crystal  symmetry  system  experiment  method  remark  volume [Å³/atom]
BiNiO3  R3c  -  -  PET-OMat-S (machine-learned potential)  doubtful: it relaxed to a cell whose proportions differ from the given one's by over 8%  12.9
cubic Ti3Sn  Pm-3m, No. 221  -  -  PBEsol  -  17.4
orthorhombic Zr3Ga4  Immm, No. 71  -0.5% biaxial strain in the (001) plane  -  PBEsol  -  18.2
trigonal WCrSi4C6  P3m1, No. 156  +2.4% biaxial strain in the (0001) plane  -  SevenNet-l3i5 (machine-learned potential)  -  11.3
monoclinic BiTaS4  P2/m, No. 10  -  -  rVV10  -  24.0
monoclinic SbCl5  P2_1/c, No. 14  at 1 GPa  SbCl5 (P21/c) at ambient pressure: volume 27.27 Å³/atom (diffraction)  rVV10  -  25.5
monoclinic Ti4Ga2S  C2/m, No. 12  -  -  PET-OMat-S (machine-learned potential)  -  16.3
Sn3Si3N8  C2  +1.5% uniaxial strain along [001]  -  PBEsol  -  12.1
Hf3TiC2S2  P-3m1  -  -  PBEsol  -  13.9
monoclinic Zr2TiWN4  C2/m, No. 12  -1% biaxial strain in the (100) plane  -  PET-OMat-S (machine-learned potential)  -  10.9
B2 CoGa  Pm-3m  at 20 GPa  CoGa (Pm-3m) at ambient pressure: volume 11.98 Å³/atom (diffraction)  r²SCAN+SOC  -  10.6
trigonal Co2Pd  P-3m1, No. 164  -  -  PBEsol  -  12.0
tetragonal WRuCu  I4mm, No. 107  -2% biaxial strain in the (110) plane  -  PBEsol  -  13.2
Cu6InGe  P4/mmm  -  -  r²SCAN+rVV10  -  12.9
tetragonal LaCoPb  P4/nmm, No. 129  -  -  LDA  -  23.2
tetragonal Hf4CrCN4  I4mm, No. 107  -  -  PBEsol  -  11.1
tetragonal Ti4CoAg3  P4/mmm, No. 123  -  -  PBEsol  doubtful: it relaxed to a cell whose proportions differ from the given one's by over 8%  15.4
C28H14Cl2N4  P-1  +2.25% biaxial strain in the (001) plane  unstrained C28H14Cl2N4 (P-1): volume 11.19 Å³/atom (274 K, diffraction)  rev-vdW-DF2  -  11.0
monoclinic C4H7BrINSe2  Cc, No. 9  -  -  r2SCAN  -  15.4
Ga2InPAs2  P3m1  -1.5% biaxial strain in the (0001) plane  -  HSE06  -  23.2
hexagonal Hf3Rh2CoAl3  P-62m, No. 189  -  -  SevenNet-0 (machine-learned potential)  doubtful: it relaxed to a cell whose proportions differ from the given one's by over 8%  16.4
trigonal KNaPH  P3m1, No. 156  +3% uniaxial strain along [11-20]  -  PBEsol  -  22.6
orthorhombic Hf2RuPt  Pmmm, No. 47  -  -  PBEsol  doubtful: it relaxed to a cell whose proportions differ from the given one's by over 8%  17.1
Y2Pt  Pnma  -2% biaxial strain in the (100) plane  -  PBEsol  -  23.8